* RbNa2AgSO [Pmn21]: SevenNet-l3i5 (machine-learned potential) bulk modulus 24 GPa
* monoclinic ordered Ba1.5Sr0.5Au2Sn [C2]: DFT-PBEsol bulk modulus 50 GPa
* orthorhombic ordered Ga1.5Al0.5NP [Cmm2]: PET-OMAD-S (machine-learned potential) energy of formation -0.41 eV per atom
* hexagonal GaNiPt [P63/mmc]: MACE-MPA-0 (machine-learned potential) bulk modulus 187 GPa
* CuPt-ordered Ga0.5Al0.5As, +1.5% (0001) biaxial strain: GW (G0W0@HSE06) calculated smallest direct gap 1.754 eV
* rhombohedral BiSbSeTe2 [R-3m]: SCAN+rVV10 volume 31.6 Å³ per atom
* Sn2Ge3Si3 [Cmm2]: SG4 density of states within about 0.2 eV of the Fermi level 0.031 states/eV per atom
* PdTa2S4Se2 [C2/m]: rVV10 volume 21.0 Å³ per atom
* trigonal Bi2STeCl2 [P3m1], -1% uniaxial strain parallel to [0001]: DSH calculated band gap 1.83 eV
* Ti3Pt [Pm-3n], +4.5% shear strain between [001] and [110]: DFT-PBEsol calculated band gap 0.00 eV [expt.: unstrained Ti3Pt (A15, Pm-3n): band gap = 0 eV (a metal, no gap)]
* cubic SnRhTa [F-43m], +4.5% (001) biaxial strain: PBEsol on HSE06 bands + spin-orbit coupling hole mobility at 300 K (mean over directions) 118.7 cm²/(V s), hole mobility at 300 K (in the strained plane, on average) 96.08 cm²/(V s), hole mobility at 300 K (normal to the strained plane) 163.9 cm²/(V s)
* tetragonal Sn2AgCa3 [P4/mmm]: DFT-PBEsol resistivity times mean free path, ρλ (along c) 31.90 10⁻¹⁶ Ω m²
* tetragonal Mg3GeS4 [I-42m]: DFT-r2SCAN static permittivity 10.3
* orthorhombic Ni2PtFe3 [Cmmm]: EAM (force field) lowest optical phonon at the zone centre (negative if imaginary) 124.9 cm⁻¹
* tetragonal AgPd3Hf2 [P4mm], +1% uniaxial strain parallel to [001]: DFT-PBEsol volume 16.9 Å³ per atom
* tetragonal MgRbP [P4/nmm]: DFT-r2SCAN hole mass (harmonic mean over directions) 0.766 m_e
* monoclinic AlGa3N3As [Pm]: PET-MAD-S 1.6 (machine-learned potential) lowest optical phonon at the zone centre (negative if imaginary) 100.4 cm⁻¹
* HfAlC2 [P4/mmm]: DFT-PBEsol energy of formation -0.09 eV per atom
* monoclinic SnIn4O8 [C2/m], -0.8% uniaxial strain parallel to [001]: DFT-r2SCAN static permittivity 10.2
* monoclinic AlCoSi [P21/m]: SevenNet-0 (machine-learned potential) volume 13.6 Å³ per atom
* rhombohedral PbSn2Au3 [R32]: DFT-r2SCAN density of states within about 0.4 eV of the Fermi level 0.345 states/eV per atom
* K2NiF4-type ZrBa2O4, at p = 9 GPa: DFT-r2SCAN (remark: without LO-TO splitting) top optical phonon 588 cm⁻¹
* trigonal Mg3STe2 [P-3m1]: DFT-PBEsol bulk modulus 57 GPa
* cubic InPt3C [Pm-3m]: DFT-PBEsol density of states within about 0.2 eV of the Fermi level 0.465 states/eV per atom
* cubic MgRu2V [Fm-3m], at p = 10 GPa: HISS+SOC volume 12.9 Å³ per atom
* trigonal Al4B2As3Sb3 [P3m1]: optB88-vdW (remark: doubtful: it includes the strain energy of another functional's geometry) energy of formation 0.10 eV per atom
* hexagonal ordered Mg0.5Zn1.5Ag [P6/mmm]: PET-OMAD-S (machine-learned potential) energy of formation -0.10 eV per atom
* tetragonal ZnNiCo2N [P4/mmm]: WC calculated band gap 0.00 eV
* La2PdGa [P4/mmm]: WC energy of formation -0.62 eV per atom
* MgSiO3 [R3c]: DFT-PBEsol volume 8.4 Å³ per atom [expt.: MgSiO3 (Pbca): volume = 10.40 Å³/atom (diffraction)]
* rhombohedral ordered In0.5Al0.5N [R-3m], at p = 6 GPa: DFT-HSE06 calculated smallest direct gap 3.776 eV [expt.: In0.5Al0.5N (alloy, wurtzite, P63mc): optical gap = 2.56 eV (film, sputtered on sapphire, degenerate n-type 10^20-10^21 cm-3, Burstein-Moss shifted)]
* L12 Ni3Sn [Pm-3m], +0.8% uniaxial strain along [001]: HISS (remark: without LO-TO splitting) top optical phonon 264 cm⁻¹